First-principles data

compound & symmetry & case & theory & remark & result & observed \\
\hline
Ge2 S5 Te1 Zr1 & #8 & - & HSE & - & hole mass (harmonic mean over directions) 0.835 m_e & - \\
Ba4SbTe2I & I4/mmm & - & MS-PBEl & - & energy of formation -1.70 eV/atom & - \\
Ba1 Se3 & #113 & at 0.5 gigapascals & r²SCAN & - & computed smallest direct gap 1.416 eV & Ba1 Se3 (P-421m) at ambient pressure: smallest direct gap = 1.7 eV (powder, optical absorption edge) \\
ZrNbVN3 & P6322 & - & r²SCAN & - & net moment 0.12 μB/atom & - \\
Ba2AgAuAs2 & P-6m2 & - & r²SCAN & - & density of states within about 0.2 eV of the Fermi level 0.022 states/eV per atom & - \\
ordered Sr2SnTe0.5Se2.5 & #12 & - & MACE-MPA-0 (machine-learned potential) & - & bulk modulus 40 GPa & - \\
Mg5 P4 Sr1 & #164 & - & r²SCAN & - & hole mass (harmonic mean over directions) 0.363 m_e; shear modulus (Hill average) 35.07 GPa; Young's modulus (Hill average) 88.65 GPa; elastic constant C11 116.7 GPa; elastic constant C12 51.04 GPa & - \\
NaPbIrH6 & F-43m & - & r2SCAN+rVV10 & - & energy of formation -0.21 eV/atom & - \\
ordered Mg0.75Hg0.25O & #47 & - & r²SCAN & - & energy of formation -2.19 eV/atom & - \\
Sc4Y3N7 & R3m & - & r²SCAN & - & energy of formation -2.04 eV/atom & - \\
O6 Pb1 Ru1 Sc2 & #146 & (0001) in-plane biaxial strain of -1% & GGA-PBEsol & - & volume 12.4 Å³/atom & - \\
S1 Te2 Zn3 & #36 & - & GGA-PBEsol & - & transverse speed of sound in a polycrystal 2.222 km/s; elastic Debye temperature 253.9 K & - \\
Li1 Rh1 Sn1 Zr1 & #216 & - & SevenNet-l3i5 (machine-learned potential) & - & shear modulus (Hill average) 28.50 GPa; Young's modulus (Hill average) 79.66 GPa; elastic constant C11 141.4 GPa; elastic constant C12 124.1 GPa; elastic constant C44 59.71 GPa; Poisson's ratio (Hill average) 0.398 & - \\
C1 Ge2 Si3 & #119 & -1.2% [110] uniaxial strain & PET-OMAD-S (machine-learned potential) & - & energy relative to the unstrained cell 0.834 meV/atom; uniaxial stress, positive in tension -1.306 GPa & - \\
Cd1 Lu2 O6 Si1 & #148 & - & GGA-PBEsol & without LO-TO splitting & top optical phonon 719 cm-1 & - \\
Ba1 Si1 Zn1 & #187 & - & SG4 & - & density of states within about 0.2 eV of the Fermi level 0.543 states/eV per atom; mean Fermi velocity 2.202 10⁵ m/s & - \\
ordered NaIn0.5Ga0.5Se2 & #82 & - & PET-OMAD-S (machine-learned potential) & - & bulk modulus 26 GPa & - \\
ZrSnTi2Te8 & C2/m & - & HSE06+D3(BJ) & - & energy of formation -0.66 eV/atom & - \\
Ba1 Br6 Ni1 Zn1 & #149 & - & r2SCAN+rVV10 & - & largest spin moment on one atom 1.539 μB & - \\
Al1 Cu1 Ru2 & #47 & - & WC & - & density of states within about 0.2 eV of the Fermi level 1.358 states/eV per atom; mean Fermi velocity 3.253 10⁵ m/s & - \\
Co1 O8 S2 Sr1 & #12 & lattice fixed to that of BaCoS2O8 & HSE & - & computed band gap 4.96 eV & - \\
Cd2B & P-3m1 & - & GGA-PBEsol & - & energy of formation 0.26 eV/atom & - \\
Hf2 O9 Pb1 Sr3 & #164 & - & HSE & - & computed band gap 4.89 eV & - \\
ordered Hg0.4Zn0.6S0.6Te0.4 & #160 & - & revPBE0 & - & computed smallest direct gap 0.601 eV & - \\
Bi1 Na2 Se4 Y1 & #10 & - & SOGGA11 & - & hole mass (harmonic mean over directions) 0.524 m_e & - \\
2H-AlN & - & +0.75% [0001]/[1-100] shear strain & HSE & - & computed smallest direct gap 5.643 eV; energy relative to the unstrained cell 0.218 meV/atom; shear stress 0.924 GPa & unstrained AlN (P63mc): band gap = 6.28 eV \\
purple plague (AuAl2) & Fm-3m & +2.4% biaxial strain in the (001) plane, other dimensions held & EAM (force field) & - & lowest optical phonon at the zone centre (negative if imaginary) 144.8 cm⁻¹ & - \\
ordered TaW0.5Mo0.5Se4 & #156 & - & r2SCAN+rVV10 & - & volume 21.5 Å³/atom & - \\
ordered AuSeBr0.75Cl0.25 & #1 & - & r²SCAN & - & volume 28.8 Å³/atom & - \\
Ca3Ga3Si2NbO14 & P321 & - & r²SCAN & - & mean electronic relative permittivity 3.357; long-wavelength refractive index (mean over directions) 1.832; birefringence (extraordinary less ordinary index) 0.086 & - \\
KH4WNS4 & I-4 & - & rVV10 & - & elastic constant C33 30.01 GPa; elastic constant C44 2.18 GPa; Poisson's ratio (Hill average) 0.402 & - \\
ordered K0.5Na0.5TlI2 & #10 & -3% [100] uniaxial strain & HSE & - & computed smallest direct gap 3.589 eV & - \\